Formula  Space group  System  Functional  Result  experimental value
modified-fluorite RuO2  -  -  vdW-DF-cx  Ru spin moment 0.00 μ_B  -
double perovskite FeNaCs2Cl6  Fm-3m  -  MS2  Fe spin moment 4.00 μ_B  ordered moment 3.4 μB (for Fe, 1.5 K, neutron powder diffraction)
D023 Al3Zr  -  -  r2SCAN+D3  E_f -0.53 eV/atom  formation enthalpy -0.5348 eV/atom (D023 tetragonal (tI16), 298 K, solution calorimetry in liquid Al)
skutterudite CoP3  -  -  revTPSS  E_f -0.51 eV/atom  formation enthalpy -204.6 kJ/mol (298 K)
Na3Si17  Fd-3m  -  r2SCAN0  E_f 0.04 eV/atom  -
stannite SnCdCu2Se4  I-42m  -  optB88-vdW  cell volume per atom 25.3 A^3/atom  volume 24.26 Å³/atom (diffraction)
AgI  F-43m  -  revPBE  unit-cell parameter a 6.747 Å  a = 6.495 Å (miersite, sphalerite type, 298 K, X-ray diffraction)
kosmochlor (CrNaSi2O6)  -  -  PBE+D3  E_f -2.51 eV/atom  -
cubic MoNa2O4  -  -  LAK  cell volume per atom 13.1 A^3/atom  volume 13.50 Å³/atom (298 K, diffraction)
beta-NaBH4  P4_2/nmc  -  optB86b-vdW  unit-cell parameter a 4.299 Å; lattice parameter c 5.819 Å  a = 4.332, c = 5.869 Å (10 K, neutron powder diffraction)
Bi12SiO20  I23  with r2SCAN cell and atomic positions  G₀W₀@PBE  calculated band gap Eg 3.62 eV  band gap 3.25 eV (298 K)
isoferroplatinum (Pt3Fe)  -  -  DFT-r2SCAN  unit-cell parameter a 3.892 Å  a = 3.864 Å (diffraction)
α-MnAs  P63/mmc  -  DFT (LDA)  E_f -0.15 eV/atom  formation enthalpy -14 kcal/mol (298 K)
C15 ZrFe2  Fd-3m  -  HSEsol  cell volume per atom 15.2 A^3/atom  volume 14.83 Å³/atom (diffraction)
rock-salt RbF  Fm-3m  -  BLYP  unit-cell parameter a 5.805 Å  a = 5.651 Å (rock-salt)
TaCl3  C2/m  -  PET-OMat (a learned potential that was trained on PBE), at its own relaxed structure and not DFT's  E_f -1.16 eV/atom  TaCl3 (cubic): formation enthalpy -552.3 kJ/mol (298 K)
Eu2W3O12  C2/c  -  RPBE  cell volume per atom 15.5 A^3/atom  volume 13.89 Å³/atom (diffraction)
chalcopyrite AlCuTe2  -  -  optB86b-vdW  unit-cell parameter a 6.058 Å; lattice parameter c 12.024 Å  a = 5.976, c = 11.8 Å (chalcopyrite, 298 K)
rock-salt KBr  Fm-3m  -  LAK  TO phonon frequency at Γ 128 1/cm  zone-centre TO phonon 114 cm⁻¹
antifluorite Li2O  -  -  B3LYP  cell volume per atom 8.0 A^3/atom  volume 8.18 Å³/atom (diffraction)
EuCd2P2  P-3m1  -  HSE06+D3  E_f -0.74 eV/atom  -
HgTlCl3  Pnma  -  PBE0  unit-cell parameter a 9.830 Å; b-axis lattice constant 4.485 Å; lattice parameter c 14.253 Å  a = 9.16, b = 4.355, c = 14.04 Å (powder X-ray diffraction, on the paper's own axes)
A15 Nb3Sn  Pm-3n  -  HSEsol  unit-cell parameter a 5.244 Å  a = 5.293 Å (A15, cubic phase)
calcite-type ZnCO3  -  -  BLYP  incompressibility 105 GPa  bulk modulus 124 GPa